Computed values

According to r2SCAN0, perovskite MnEuO3 has a formation energy of -2.69 eV/atom.

At the vdW-DF2 level, orthorhombic ScGdO3 in Pnma, no. 62 shows a spin moment of Gd of 6.80 μB.

As measured, ZrSe2 (P-3m1) has a band gap of 1.2 eV (1T). According to G0W0 from HSE06, 1T-ZrSe2 in P-3m1, no. 164 (structure relaxed with r2SCAN+rVV10) has a theoretical band gap of 1.38 eV.

According to RPBE, rhombohedral Fe2YbO4 in R-3m, no. 166 has a longitudinal speed of sound of 5.46 km/s, a transverse speed of sound of 2.71 km/s and a Debye temperature of 385 K.

Experimentally, Al0.5In0.5P (alloy, F-43m) has a smallest direct gap of 2.61 eV (film, 6e+17 carriers per cm³, p-type cladding layer in laser structure, photoreflectance). According to r2SCAN with independent particles and HSE06's gap, where absorption reaches 1 per μm, tetragonal AlInP2 in I-42d, no. 122 (with r2SCAN cell and atomic positions) has a theoretical optical gap of 2.75 eV.

At the r2SCAN0 level, monoclinic Pb2NbO8Se2Cl in P2_1, no. 4 shows a formation energy of -1.55 eV/atom.

According to r2SCAN, HfAu3 in Pmmn has a formation energy of -0.51 eV/atom.

According to PBE0, antifluorite K2S (structure relaxed with r2SCAN+rVV10) has a theoretical band gap of 4.06 eV.

According to r2SCAN+rVV10, K4Si23 in Pm-3n has a formation energy of -0.04 eV/atom.

At the B3LYP level, half-Heusler BiPdLa shows a formation energy of -1.24 eV/atom.

In the lab, TlTaS3 (Pnma) shows a band gap of 0.78 eV (chain structure of edge-sharing double octahedra, powder, optical measurement). According to HSE06, TlTaS3 in Pnma has a theoretical least direct gap of 1.25 eV.

At the BLYP level, rock-salt HfC in Fm-3m, no. 225 shows a volume of 13.0 Å³/atom.

Experimentally, W2ZrO8 (P213) has a bulk modulus of 74.5 GPa (alpha, cubic, 300 K, resonant ultrasound). According to r2SCAN+D3, cubic W2ZrO8 in P2_13, no. 198 (remark: D3 may have made this false) has a bulk modulus of 100 GPa.

At the revPBE level, alpha-FeP4 shows a formation energy of -0.35 eV/atom.

At the r2SCAN0 level, andradite garnet Fe2Ca3Si3O12 shows a theoretical band gap of 5.51 eV.

Measurements on RbSb (P212121) find a volume of 42.17 Å³/atom (diffraction). At the PBE level, orthorhombic RbSb in P2_12_12_1, no. 19 shows a volume of 44.9 Å³/atom.